DFT results

compound; space group; method; volume [Å³ per atom]; observed
Al4NAs3; I-42m; SevenNet-0 (machine-learned potential); 19.5; -
CaAgAs; P-62m; GGA-PBEsol; 20.6; volume = 21.32 Å³/atom (diffraction)